DFT results

Q: What does PBEsol give for the (11-20) surface of HfTiAsP (P-3m1) (3.6 Å film)?
A: The workfunction is 4.8 eV.

Task: estimate the r²SCAN+rVV10 result for chromium replacing tin in monoclinic Ag2 Cd1 S1 Se3 Sn1 (Cm) (1 in 4).
Answer: net spin magnetisation per cell 2 Bohr magnetons and largest single-site spin moment (m_max) 2.296 Bohr magnetons

Q: What does r²SCAN+D3(BJ)-ATM give for the (010) face of orthorhombic Al1 N2 Y1 (Pna2₁) (10.5 Å film)?
A: The γ_surf is 1.7 J m-2.

Task: estimate the LDA result for the (010) face of monoclinic Se1 Te2 Zn3 (Cc) (18.8 Å film).
Answer: electron affinity (EA) 4.1 eV

Task: estimate the PBEsol result for a neutral tellurium-on-rhenium antisite in rhombohedral Hf1 Re3 S4 Te4 (R3m) (24-atom cell).
Answer: mean density of states in a window of roughly ±0.4 eV centred on EF 0.472 states/eV per atom

Q: What does PBEsol give for a (101̄1) surface slab of Mo3 Ti4 (about 11 Å thick ({433} on the underlying cubic axes))?
A: The workfunction is 3.3 eV.

Task: estimate the r²SCAN+rVV10 result for lead replacing antimony in trigonal Ge2 Pd6 Sb1 (P31m) (1 in 6) (remark: doubtful).
Answer: substitutional energy 0.6 eV

Q: What does HSE06 give for selenium replacing chlorine (4-fold site) in tetragonal Rb₂AgBiCl₆ (rubidium silver bismuth chloride) (I4/m) (1 in 18) (remark: doubtful: it includes the strain energy of another functional's geometry)?
A: The substitutional energy is 2.8 eV.

Task: estimate the PBEsol result for the (100) face of orthorhombic ordered Ge₀.₅Si₀.₅C (Ama2) (10.6 Å film).
Answer: workfunction 4.9 eV

Q: What does r2SCAN give for hexagonal Ga1 Ge1 Ru6 (P6̄m2) (remark: doubtful: the cell and its end members may not have kept one structure)?
A: The formation energy referenced to the P63/mmc phases of Ru₃Ge and Ru₃Ga is -0.080 meV atom⁻¹.

Task: estimate the optPBE-vdW result for wolframite-type nickel(II) molybdate (remark: not the ground state).
Answer: largest single-site spin moment (m_max) 1.506 Bohr magnetons
Experiment gives NiMoO4 (C2/m) an ordered moment of 1.62 μB (for Ni, 1.5 K, neutron powder diffraction).

Task: estimate the LDA result for the (112̄0) face of rhombohedral Al1 C1 Mo2 (R3m) (4.5 Å film).
Answer: mean density of states in a window of roughly ±0.2 eV centred on EF 0.736 states/eV per atom